Computed values

C54 TiSi₂, +2.4% uniaxial deformation along [001] | SCAN+rVV10 | density of states within about 0.2 eV of the Fermi level 0.362 states/eV per atom | uniaxial stress, positive in tension 8.581 GPa
PbHfO₃ in No. 160 | rSCAN | calculated smallest direct gap 3.516 eV; vs experiment: PbHfO3 (perovskite, Pbam): band gap = 3.4 eV (optical measurement)
TaMoCN in No. 44 | PBEsol (remark: without LO-TO splitting) | top optical phonon 688 cm-1
CuAg2C3N3S3 in Cm, +2.4% biaxial strain in the (001) plane | LDA | energy relative to the unstrained cell 3.739 meV/atom | mean in-plane stress, positive in tension 1.292 GPa
Cd₂Si₂P₃As in No. 5 | r2SCAN | static permittivity 12.5
Zn3SiGe2P6 in C2 | PET-MAD-S 1.6+D3(BJ) (machine-learned potential) | transverse speed of sound in a polycrystal 3.523 km/s | elastic Debye temperature 433.9 K
Ga₅N₂P₂As in No. 160 | MACE-MPA-0 (machine-learned potential) | bulk modulus 88 GPa
CsRb₂KH₄ in No. 65 | OFR2 | volume 26.0 Å³/atom